B2 MgAg
functional: GGA-PBE
bulk modulus B: 64 GPa
experiment: bulk modulus 67.6 GPa (beta', single crystal, 150 K, from single-crystal elastic constants)

TaTi3Si4 (Pmmm), -1.5% uniaxial strain along [100]
functional: GGA-PBEsol
a-axis length: 3.501 Å
unit cell dimension b: 4.323 Å
c-axis length: 7.618 Å
ρ: 6.292 g/cm3
mean nearest-neighbour (NN) spacing: 2.579 Å
shortest Si–neighbor distance in the first coordination shell: 2.559 Å

RbLiO (P6₃/mmc)
functional: SCAN
effective mass of electrons: 0.39 m0

PbSi4C2Ge3 (R3m), -2.4% biaxial strain in the (0001) plane
functional: rev-vdW-DF2
a-axis length: 3.228 Å
c-axis length: 56.22 Å
ρ: 5.514 g/cm3
mean nearest-neighbour (NN) spacing: 2.159 Å
shortest Pb–neighbor distance in the first coordination shell: 2.569 Å
longest Pb–X distance (X = first-shell neighbor): 2.569 Å

ordered Al₀.₂₅Ga₀.₇₅P (P-43m), fixed AlIn₃P₄ cell
functional: r²SCAN
effective mass of electrons: 0.08 m0

Mo2Cu (P-3m1)
functional: GGA-PBEsol
volume per atom: 14.4 Å³/atom

TiWN₂ (P-6m2)
functional: r²SCAN
remark: doubtful: the average over energy may be far from the value at the Fermi level itself, and can even change the other way
average DOS within approximately ±0.2 eV of the Fermi level: 0.417 states/eV per atom

NaLaTi₂O₆ (sodium lanthanum titanate) (P4/mmm)
functional: GGA-PBEsol
remark: doubtful
effective mass of electrons: 0.60 m0

YAgO₂ (P6₃/mmc), under biaxial strain of +1.2% in the (0001) plane
functional: GGA-PBE
static relative permittivity: 11.4

Ge₂SbGaTe₅ (P3m1), +1.2% [0001] uniaxial strain
functional: rev-vdW-DF2
average DOS within approximately ±0.2 eV of the Fermi level: 0.319 states/eV per atom
E(ε) − E(0): 0.438 meV/atom
tension-positive uniaxial stress: 0.399 GPa

Fe₂Co₃PdNi₂ (Pmm2)
functional: EAM (force field)
G_Hill: 51.30 GPa
E_Hill: 138.8 GPa
ν_VRH: 0.352
longitudinal sound speed in the polycrystalline material: 4.989 km s⁻¹
transverse sound velocity vt of the polycrystalline aggregate: 2.381 km s⁻¹
Debye temperature ΘD from the average sound velocity: 350.7 K

IrAl₂ (P4/mmm)
functional: DFT-LDA
average DOS within approximately ±0.2 eV of the Fermi level: 0.325 states/eV per atom
average vF: 8.421 10⁵ m/s

ordered Hf₀.₅Ti₀.₅N (Pmmn), under biaxial strain of -1% in the (001) plane
functional: GGA-PBE
average DOS within approximately ±0.2 eV of the Fermi level: 0.368 states/eV per atom
E(ε) − E(0): 3.618 meV/atom
average of the two in-plane principal stresses (tension taken as positive): -5.489 GPa

ferroselite (iron diselenide)
functional: AM05
remark: doubtful
theoretical minimum direct energy gap: 0.859 eV

ordered InGa₀.₅Al₀.₅O₃ (R3), +3% [0001] uniaxial strain
functional: MACE-MPA-0+D3(BJ) (machine-learned potential)
E(ε) − E(0): 6.286 meV/atom
tension-positive uniaxial stress: 6.232 GPa

cubic perovskite strontium cobaltite
functional: PET-OMat-S (machine-learned potential)
volume per atom: 11.5 Å³/atom
experiment: volume 11.23 Å³/atom (diffraction)

TaGe (I-4m2), fixed GaGe cell
functional: GGA-PBEsol
average DOS within approximately ±0.2 eV of the Fermi level: 0.644 states/eV per atom

löllingite-type ruthenium diarsenide
functional: mBJ
theoretical minimum direct energy gap: 1.020 eV

WS₂ (tungsten disulfide), ultrathin sheet, uniaxially strained in-plane by +1%, normal to a shortest lattice vector
functional: GGA-PBE
theoretical minimum direct energy gap: 1.895 eV

BaGd2Ta2O9 (Aea2)
functional: PBE+U
ΔHf: -3.57 eV per atom

Sn₃SSe₅ (P3m1), -1.5% [0001] uniaxial strain
functional: r2SCAN+rVV10
theoretical band gap Eg: 0.63 eV
experiment: unstrained Sn3SSe5 (alloy, P-3m1): optical gap 1.41 eV (300 K, piezoreflectance)

TaNbO₅ (Pmc2₁), +0.75% [010] uniaxial strain
functional: GGA-PBE
a-axis length: 3.606 Å
unit cell dimension b: 5.800 Å
c-axis length: 12.00 Å
ρ: 4.681 g/cm3
mean nearest-neighbour (NN) spacing: 1.864 Å
shortest Ta–neighbor distance in the first coordination shell: 1.820 Å

ordered Hf₀.₂₅Zr₀.₅Ti₀.₂₅O₂ (I-42m)
functional: HSE
theoretical band gap Eg: 5.18 eV

Hf₈N₅ (P-4m2), +3.6% [001] uniaxial strain
functional: r²SCAN
mean lateral strain ε_lat: -0.757 %